Simulation summary

At the revM06 level, cubic Na3Sb (Fm-3m) shows a volume of 25 A^3/atom. Measurements on Na3Sb (P63/mmc) find a volume of 29.48 Å³/atom (diffraction).
According to r2SCAN meta-GGA, LaAg2Al2 (I4/mmm) has a volume of 22 A^3/atom.
According to PET-OMat-S (machine-learned potential), the rubidium gold bromide Rb2AuBr (#123) has a volume of 37 A^3/atom.
At the MACE-MPA-0 (machine-learned potential) level, tetragonal zircon BiO4V (#141) (-1.6% biaxial strain parallel to (001)) shows a volume of 14 A^3/atom. Experiment gives unstrained BiO4V (I41/amd) a volume of 14.63 Å³/atom (diffraction).
According to HISS, Cd2Mg2S5SeZn2 (#1) has a volume of 23 A^3/atom.
According to r2SCAN meta-GGA, ordered Hg0.25Zn0.75S0.75Se0.25 (#156) has a volume of 22 A^3/atom.
At the MACE-MPA-0 (machine-learned potential) level, the niobium tungsten boride NbWB2 (#38) shows a volume of 11 A^3/atom.
At the GAM level, Sn4Ge2Si3C3 (P1) shows a volume of 20 A^3/atom.